DFT results

formula; symmetry; system; measured; theory; calculated E_g (direct) [eV]
litharge (lead(II) oxide); -; atomically thin sheet, 2-layer-thick film; bulk PbO (P4/nmm): smallest direct gap 2.84 eV (300 K, optical absorption); r²SCAN+rVV10; 2.586
ordered Hf0.5Ti0.5O2; P-42_1m, no. 113; (001) slab, 18.5 Å thick layer; -; HSEsol; 4.034
WMoS4; Pmmn; sheet, 1 layer; bulk Mo0.5W0.5S2 (alloy, P63/mmc): smallest direct gap 1.86 eV (300 K, A exciton transition energy, exciton binding not added); HSE06@PBE; 2.372
Ge5SiP6; Cm; sheet, 2 layers; -; DFT (LDA); 0.927
Al1 Ga2 Sb3; P3m1, no. 156; (11-20) slab, 8.8 Å thick layer; -; HSE06@PBE; 1.512
Zn2GeP2Cl2; C2; -; -; PBEsol+D3(BJ); 0.444
ordered Sc0.5In0.5N; P4/mmm, no. 123; (110) slab, 9.1 Å thick layer; -; revPBE; 0.629
Al2 B3 Ga1 N3 P3; P31m, no. 157; (10-10) slab, 14.3 Å thick layer; -; PBE0@PBE; 2.800
tetragonal barium peroxide; -; (001) slab, 6.8 Å thick layer; -; HSE06@PBE; 4.242
ordered GaP0.5As0.5; P3m1, no. 156; -; GaP0.5As0.5 (alloy, F-43m): smallest direct gap 2.04 eV (polycrystal, 1e+17 carriers per cm³, 300 K, electroreflectance); PBE+D4; 0.873
InTe (indium monotelluride); P6_3/mmc, no. 194; atomically thin sheet, 3-layer-thick film; InTe (P63/mmc): band gap 1.8 eV (film, 2 layers, scanning tunnelling spectroscopy); HSE06@PBE; 1.307
Cs2 Se3; Cmc2_1, no. 36; -; -; PBE0@PBE; 2.329